First-principles data

crystal, space group, case, method, remark, result, expt.
Cs2SnI6 double perovskite(111), -, 20.9 Å slab, PBEsol, -, calculated band gap 0.4 eV, -
LaScSi2O7, C2, "neutral O vacancy (site 2 of 4), 33-atom cell, from the pure elements", MACE-MPA-0+D3(BJ) (machine-learned potential), -, formation energy 6.5 eV, -
Cs2GeCl6, "Fm-3m, #225", -, PBE, -, calculated band gap 2.1 eV, -
W3SeS5, -, sheet, PBE, doubtful, ionization energy 5.8 eV, -
Pb3SSe2, Immm, "(001) surface, 13.0 Å film", PBE, -, surface energy 0.3 J/m², -
B2 NiAl(110), "Pm-3m, #221", 8.2 Å slab, PBE, -, mean distance to the nearest neighbour 2.457 Å; distance between the film's outermost nuclei 6.275 Å; shortest distance between two atoms 2.416 Å, -
Cd2AsCl, R3m, "(11-20) surface, 4.4 Å film", PBE+D3(BJ), -, ionization energy 5.5 eV, -
TaNb4N5, Amm2, "F substituting for N (site 3 of 5), 20% F", PBEsol, -, mean distance from the doped site to its 6 nearest neighbours 2.572 Å; change in volume per atom 19.43 %, -
BAlPSb, "Pmm2, #25", "neutral boron-on-phosphorus antisite defect, 32-site supercell, all Δμ = 0 relative to the elemental phases", PBE, doubtful, formation energy 0.2 eV, -
Sr3P4, "Cc, #9", "substitutional germanium on the phosphorus site (8-fold site), 1 in every 16 substituted", PBEsol, -, largest spin moment on one atom 0.122 μB, -
ZnGeO3 ilmenite, -, "substitutional aluminum on the germanium site, 1 in every 8 substituted", PBE, -, lattice constant a 5.038 Å; lattice constant c 13.99 Å; mean distance from the doped site to its 6 nearest neighbours 1.939 Å; change in volume per atom -0.628 %, -
ordered Ga0.5Al0.5P, "P-4m2, #115", -, r²SCAN, -, elastic constant C44 69.21 GPa; Poisson's ratio (Hill average) 0.246; longitudinal speed of sound in a polycrystal 7.078 km/s; transverse speed of sound in a polycrystal 4.105 km/s; elastic Debye temperature 496.3 K, -
TiNbRu4Al2, "R-3m, #166", "substitutional zinc on the aluminum site, 1 in every 8 substituted", MACE-MPA-0 (machine-learned potential), -, substitution energy 1.7 eV, -
AlB2-type ZrB2, P6/mmm, "(11-20) surface, 7.8 Å film", r²SCAN, doubtful: it includes the strain energy of another functional's geometry, surface energy 3.5 J/m², -
CaAl2CGe, "P3m1, #156", "neutral aluminum vacancy (4-fold site), 30-site supercell, all Δμ = 0 relative to the elemental phases", PBEsol, doubtful: it includes the strain energy of another functional's geometry, formation energy 0.8 eV, -
LiSrB3S6, "Cc, #9", -, PBE, -, volume 22 Å³ per atom, volume = 20.75 Å³/atom (diffraction)
ordered PbS0.6Se0.4, "C2/m, #12", -, PBEsol, -, calculated gap between filled and empty levels 0.175 eV, -
Y2Sc2Al3N7, "R-3m, #166", -, PBE, -, lattice constant a 3.161 Å; lattice constant c 53.85 Å, -
GeSi5, "P3m1, #156", "neutral silicon vacancy (site 4 of 10), Si-rich limit, 48-atom supercell", PET-OMat-S (machine-learned potential), -, formation energy 3.2 eV, -
Y4Sc2InGaN8, "Cm, #8", -, PBEsol, -, mean distance from In to its 6 nearest neighbours 2.380 Å; mean distance from Ga to its 6 nearest neighbours 2.322 Å, -
Sr2PbO4-type Cd2SnO4(010), -, 14.9 Å slab, PBE+D3, doubtful: it includes the strain energy of another functional's geometry, surface energy 1.3 J/m², -
2H-WSSe, -, "2D form, layer count 4", r²SCAN+D3(BJ), -, mean distance to the nearest neighbour 2.450 Å; height between the outermost atoms 22.39 Å; mean spacing of the layers 6.388 Å, -
RbAlHf2S5O, "Cm, #8", "neutral sulfur vacancy (next to 1 Al), 30 atoms per supercell", PBE, -, largest shift of a host atom 0.269 Å, -
Ge3SSeTe, P3m1, "(11-20) surface, 9.9 Å film", r²SCAN, -, ionization energy 4.8 eV, -
ordered Cd0.5Zn0.5S(11-20), "P3m1, #156", 6.0 Å slab, PBE, -, electron affinity 3.9 eV, -
In2GeSiO7, Cm, "N substituting for O (site 4 of 5), 1 in 21", HSE06@PBE, -, calculated widest gap near the Fermi level 3.062 eV; calculated gap between filled and empty levels 3.062 eV; net spin moment of the cell 1 μB; largest spin moment on one atom 0.301 μB, -
ordered InSe0.5S0.5(100), "Pmn2_1, #31", 8.2 Å slab, PBEsol, -, ionization energy 5.7 eV, -
GeBiTe2, "P2/m, #10", -, PET-MAD-S 1.6 (machine-learned potential), -, lowest optical phonon at the zone centre (negative if imaginary) -83.68 cm⁻¹, -
BiSbTe3, "P2/m, #10", -, PBE+D3, doubtful: it includes the strain energy of another functional's geometry, formation energy -0.2 eV per atom, -
griceite (LiF), -, "neutral fluorine vacancy, Li-rich limit, 54-atom supercell", r²SCAN, doubtful: it includes the strain energy of another functional's geometry, formation energy 1.1 eV, -
ordered Sn0.5Si0.5O2, -, "thin film exposing the (100) face, ~9 Å thick, indexed on the ordered crystal's axes", WC, -, ionization energy 7.2 eV, -
CoNi, "R-3m, #166", -, r²SCAN, -, density of states within about 0.4 eV of the Fermi level 1.005 states/eV per atom; spin polarisation near the Fermi level -75.93 %; largest spin moment on one atom 1.906 μB, "CoNi (Fm-3m): ordered moment = 1.8 μB (for Co, neutron diffraction)"